{"formula": "LaKSTe", "sg": "R3m", "xc": "PBEsol", "bulk modulus B0 [GPa]": 33}
{"formula": "Cd3ZnSeTe3", "sg": "Pmm2", "xc": "PBEsol", "average electron effective mass [m_0]": 0.06}
{"formula": "V-Au compound VAu3", "sg": "I4/mmm", "xc": "HSE06", "remark": "not the ground state; without LO-TO splitting", "highest Γ-point phonon frequency [cm-1]": 183}
{"formula": "tantalum germanide (TaGe)", "sg": "P-6m2", "xc": "PBEsol", "ρλ perpendicular to the c-axis [10⁻¹⁶ Ω m²]": 11.16, "c-axis resistivity scaling figure of merit (ρ0λ) [10⁻¹⁶ Ω m²]": 12.14}
{"formula": "GeH3Cl", "sg": "Cmc21", "case": "at 3 GPa", "xc": "HSE06+D3", "cell volume per atom [A^3/atom]": 13.4}
{"formula": "MoNi3", "sg": "Pmmn", "xc": "EAM (force field)", "remark": "doubtful: it relaxed to a cell whose proportions differ from the given one's by over 8%", "cell volume per atom [A^3/atom]": 12.0, "lab value": "volume 11.90 Å³/atom (diffraction)"}
{"formula": "1T-PdSe2", "sg": "P-3m1", "case": "at 2 GPa", "xc": "rVV10", "density of states within about 0.2 eV of the Fermi energy [states/eV per atom]": 0.435, "Fermi-surface average of vF [10⁵ m/s]": 5.518}
{"formula": "rock-salt ZrC", "sg": "Fm-3m", "case": "-1% uniaxial strain along [111]", "xc": "PBEsol", "cell volume per atom [A^3/atom]": 12.7, "lab value": "unstrained ZrC (Fm-3m): volume 12.98 Å³/atom (298 K, diffraction)"}
{"formula": "Pt-Li compound Pt3Li2", "sg": "P-3m1", "xc": "HSE06", "theoretical bandgap [eV]": 0.00}
{"formula": "Sc2GaP", "sg": "Cmcm", "case": "+1% biaxial strain in the (001) plane", "xc": "r2SCAN", "wavenumber of the lowest-lying optical phonon at the Brillouin zone centre (negative if imaginary) [cm-1]": 80.56}
{"formula": "In2GeSb2Te7", "sg": "P-3m1", "xc": "rVV10", "Voigt–Reuss–Hill shear modulus [GPa]": 14.29, "isotropic Young's modulus in the Voigt–Reuss–Hill (VRH) scheme [GPa]": 37.72, "C11 [GPa]": 62.69, "C12 [GPa]": 26.77, "C13 [GPa]": 24.58, "C33 [GPa]": 43.43}
{"formula": "GeS2", "sg": "I-42d", "case": "+1.2% biaxial strain in the (110) plane", "xc": "PBEsol", "wavenumber of the lowest-lying optical phonon at the Brillouin zone centre (negative if imaginary) [cm-1]": 85.72}